Calculated properties

With r²SCAN+rVV10, we obtain for SrPt2As2 [P21/c] a calculated band-gap energy of 0.00 eV. Experiment gives SrPt2As2 (incommensurate orthorhombic variant of CaBe2Ge2 type) a band gap of 0 eV (a metal, no gap). With r²SCAN, we obtain for rhombohedral Mg₄Pt₂Cd [R-3m] a shear modulus of 34 GPa and a tensile modulus of 90 GPa. Calculations on YBCO (Ba2YCu3O7) with GGA-PBEsol yield a shear modulus of 63 GPa and a tensile modulus of 162 GPa. Experimentally, it has a shear modulus of 63.09 GPa (powder, 0 K, ultrasonic pulse-echo) and a Young's modulus of 189 GPa (orthorhombic, 300 K, TSMG-textured, AFM force spectroscopy). Calculations on Y2W2O7 [I41/a] with r²SCAN+U, with HSE06's ε∞ yield a static dielectric constant κ of 24.4.